With DFT (PBEsol), we obtain for TiAgGa (space group P6₃/mmc, #194) (ε_biax = +0.5% in the (0001) plane) a D(E) averaged from about 0.2 eV below to about 0.2 eV above EF of 0.885 states/eV per atom and a mean in-plane stress (negative in compression) of 1.348 GPa.
Calculations on GdTe2 (space group P4/nmm) (-1% uniaxial strain along [001]) with DFT (PBEsol) (remark: doubtful) yield a D(E) averaged from about 0.2 eV below to about 0.2 eV above EF of 0.544 states/eV per atom.
With AM05, we obtain for Au4Zn2Al (space group I4/mmm) (+2.4% biaxial strain in the (001) plane, other dimensions held) (remark: doubtful: it relaxed to a cell whose proportions differ from the given one's by over 8%) a D(E) averaged from about 0.2 eV below to about 0.2 eV above EF of 0.304 states/eV per atom, a strain energy Es of 15.98 meV/atom and a mean in-plane stress (negative in compression) of 6.032 GPa.
With HSE06 hybrid DFT, we obtain for ordered Zr₀.₈Ti₀.₂N (space group R3̄m, #166) a D(E) averaged from about 0.2 eV below to about 0.2 eV above EF of 0.289 states/eV per atom.
Calculations on MnSi₂ (space group P4/mmm, #123) with PBEsol+SOC yield a D(E) averaged from about 0.2 eV below to about 0.2 eV above EF of 0.611 states/eV per atom.
Calculations on AgZn₅Ga₄ (space group R3̄m, #166) with HSE06 hybrid DFT yield a D(E) averaged from about 0.2 eV below to about 0.2 eV above EF of 0.233 states/eV per atom.
Calculations on AlB2-type CrB₂ with SCAN yield a D(E) averaged from about 0.2 eV below to about 0.2 eV above EF of 0.373 states/eV per atom, an average electron speed at the Fermi level of 3.478 10⁵ m/s, a near-EF spin polarization of 65.66 % and a maximum local spin moment of 2.189 μB. In experiments on it, the ordered moment is 0.5 μB (hexagonal C32 (AlB2-type), single crystal, for Cr, neutron scattering).
With optPBE-vdW, we obtain for CoCuBi (space group F4̄3m, #216) a D(E) averaged from about 0.2 eV below to about 0.2 eV above EF of 1.009 states/eV per atom, an average electron speed at the Fermi level of 3.758 10⁵ m/s, a near-EF spin polarization of -37.77 % and a maximum local spin moment of 1.011 μB.
Calculations on CrB-type MnB ((010)-plane biaxial strain: +1.6%, cell clamped out of plane) with r2SCAN meta-GGA yield a D(E) averaged from about 0.2 eV below to about 0.2 eV above EF of 0.299 states/eV per atom, an average electron speed at the Fermi level of 3.302 10⁵ m/s, a near-EF spin polarization of -1.89 % and a maximum local spin moment of 2.238 μB.
With r2SCAN meta-GGA, we obtain for Zn3CuS4 (space group P-43m) (remark: doubtful: the average over energy may be far from the value at the Fermi level itself, and can even change the other way) a D(E) averaged from about 0.2 eV below to about 0.2 eV above EF of 0.645 states/eV per atom.
Calculations on Sc₃RuIr₂Al₃ (space group P6̄2m, #189) ([0001] axis strained uniaxially by -2.4%) with vdW-DF3-opt1 yield a D(E) averaged from about 0.2 eV below to about 0.2 eV above EF of 0.774 states/eV per atom, a strain energy Es of 3.360 meV/atom and a uniaxial normal stress (compression negative) of -2.836 GPa.
With r2SCAN meta-GGA, we obtain for ZrAlNi₆ (space group P4/mmm, #123) (at the lattice parameters of ZrCoNi₆) a D(E) averaged from about 0.2 eV below to about 0.2 eV above EF of 0.779 states/eV per atom, a G_VRH of 84.93 GPa, a VRH Young's modulus of 223.3 GPa, a second-order elastic constant C11 of 336.1 GPa, a second-order elastic constant C12 of 97.31 GPa and a second-order elastic constant C13 of 166.8 GPa.
Calculations on PtCdIn (space group P4/nmm, #129) with r2SCAN meta-GGA yield a D(E) averaged from about 0.2 eV below to about 0.2 eV above EF of 0.418 states/eV per atom.
With rVV10, we obtain for VFeCo₆ (space group P6̄m2, #187) (remark: doubtful) a D(E) averaged from about 0.2 eV below to about 0.2 eV above EF of 1.223 states/eV per atom, a near-EF spin polarization of -40.28 % and a maximum local spin moment of 2.250 μB.
Calculations on UCu₂Si₂ (space group P4/nmm, #129) with r2SCAN meta-GGA yield a D(E) averaged from about 0.2 eV below to about 0.2 eV above EF of 0.676 states/eV per atom, a near-EF spin polarization of 53.68 % and a maximum local spin moment of 2.290 μB. Measurements on UCu2Si2 (I4/mmm) find an ordered moment of 2 μB (for U, neutron powder diffraction).
With r2SCAN meta-GGA, we obtain for TaRu₂ (space group P6₄22, #181) (pressurized to 2 GPa) a D(E) averaged from about 0.2 eV below to about 0.2 eV above EF of 1.147 states/eV per atom.